Calculated properties

HSE run on Ti2TaC in P63/mmc, no. 194 finished: atomic volume = 14.2 Å^3/atom
r²SCAN run on Cd2Zn3S2Te3 in R3m, +2.4% biaxial strain in the (0001) plane finished: atomic volume = 28.1 Å^3/atom
DFT-LDA run on hcp Fe in P63/mmc, +0.75% biaxial strain in the (11-20) plane finished: atomic volume = 9.6 Å^3/atom; vs experiment: unstrained Fe (Im-3m): volume 11.64 Å³/atom (10 K, diffraction)
rSCAN run on RuGe in Pm-3m finished: atomic volume = 13.6 Å^3/atom
LC-ωPBE run on CuAu-type InCuS2, +1.5% biaxial strain in the (110) plane finished: atomic volume = 20.9 Å^3/atom; vs experiment: unstrained InCuS2 (I-42d): volume 21.04 Å³/atom (diffraction)
PET-OMAD-S (machine-learned potential) run on Lu3MgO in Pm-3m, no. 221, +2% biaxial strain in the (111) plane finished: atomic volume = 20.6 Å^3/atom
GGA-PBEsol run on Ba2TiNbO6 in Fm-3m finished: atomic volume = 13.0 Å^3/atom
DFT-LDA run on TlGaO2Cl2 in C2/c finished: atomic volume = 17.8 Å^3/atom
r²SCAN run on Mg3CaC8 in Immm, no. 71 finished: atomic volume = 13.9 Å^3/atom
r2SCAN+SOC run on HgMgLi2F6 in R3, no. 146 finished: atomic volume = 11.1 Å^3/atom
GGA-PBEsol run on Sn2ZnMgAs4 in Pc, no. 7 finished: atomic volume = 26.2 Å^3/atom
GGA-PBEsol run on AuMoZr2 in Fm-3m, no. 225, +2% biaxial strain in the (001) plane finished: atomic volume = 18.8 Å^3/atom
GAM run on Ga4Sr3BaSi4 in P-6m2, no. 187 finished: atomic volume = 25.3 Å^3/atom
r²SCAN run on K2S2O5 in P21/m, no. 11, -2.25% biaxial strain in the (001) plane finished: atomic volume = 17.2 Å^3/atom; vs experiment: unstrained K2S2O5 (P21/m): volume 17.50 Å³/atom (diffraction)
GGA-PBEsol run on BaFeRhP2 in I-4m2 finished: atomic volume = 18.3 Å^3/atom
MACE-MPA-0 (machine-learned potential) run on Sn2Ge2SSe3 in R3m, no. 160, +1.5% uniaxial strain along [11-20] (remark: doubtful: it relaxed to a cell whose proportions differ from the given one's by over 8%) finished: atomic volume = 25.1 Å^3/atom
r²SCAN run on ScHfSnN in P-3m1 finished: atomic volume = 16.7 Å^3/atom
OFR2 run on Nb2W2MoC5 in P3m1 finished: atomic volume = 10.8 Å^3/atom
r²SCAN run on In4NP2As in R3m, at 8 GPa finished: atomic volume = 21.7 Å^3/atom
WC run on TaGeP in P4/nmm, no. 129 finished: atomic volume = 15.8 Å^3/atom
r²SCAN run on Ag2CuSbTe4 in Cmmm, no. 65 finished: atomic volume = 25.1 Å^3/atom
PET-MAD-S 1.6 (machine-learned potential) run on PbK2GeBr6 in R3, no. 146 finished: atomic volume = 35.6 Å^3/atom
rev-vdW-DF2 run on BPS4 in I222 finished: atomic volume = 21.6 Å^3/atom; vs experiment: volume 22.15 Å³/atom (diffraction)
r2SCAN+SOC run on In2RhY in Cmcm, no. 63, +0.8% biaxial strain in the (100) plane finished: atomic volume = 21.8 Å^3/atom